{"formula": "cubic TaMnCoAl", "sg": "#216", "case": "at 4.5 GPa", "xc": "PET-OMat-S+D3(BJ) (machine-learned potential)", "atomic volume [Å3/atom]": 12.5}
{"formula": "cubic Ba3MgO", "sg": "#221", "xc": "SevenNet-0 (machine-learned potential)", "atomic volume [Å3/atom]": 36.0}
{"formula": "Al3NPAs", "sg": "Imm2", "case": "at 7.5 GPa", "xc": "DFT (PBEsol)", "atomic volume [Å3/atom]": 15.9}
{"formula": "tetragonal CsRbBr2F2", "sg": "#107", "case": "at 1 GPa", "xc": "r2SCAN meta-GGA", "atomic volume [Å3/atom]": 27.7}
{"formula": "orthorhombic YWN3", "sg": "#26", "xc": "r2SCAN meta-GGA", "atomic volume [Å3/atom]": 12.9}
{"formula": "orthorhombic TaNbAs2O10", "sg": "#38", "xc": "WC", "atomic volume [Å3/atom]": 14.9}
{"formula": "monoclinic tungsten dioxide", "sg": "#15", "xc": "HSE06+D3(BJ)", "atomic volume [Å3/atom]": 10.8, "experiment": "WO2 (P21/c): volume = 11.09 Å³/atom (diffraction)"}
{"formula": "orthorhombic barium orthosilicate", "sg": "#70", "xc": "r²SCAN+rVV10", "atomic volume [Å3/atom]": 17.2, "experiment": "Ba2SiO4 (Pnma): volume = 15.84 Å³/atom (diffraction)"}
{"formula": "Ag2InAlS2Se2", "sg": "P1", "xc": "r2SCAN meta-GGA", "atomic volume [Å3/atom]": 24.5}
{"formula": "rhombohedral Al5N2As3", "sg": "#160", "case": "at 3 GPa", "xc": "r2SCAN meta-GGA", "atomic volume [Å3/atom]": 16.9}
{"formula": "YSc2Au3", "sg": "P4/mmm", "xc": "r2SCAN meta-GGA", "atomic volume [Å3/atom]": 20.5}
{"formula": "monoclinic HfMg5", "sg": "#10", "xc": "optB86b-vdW", "atomic volume [Å3/atom]": 21.8}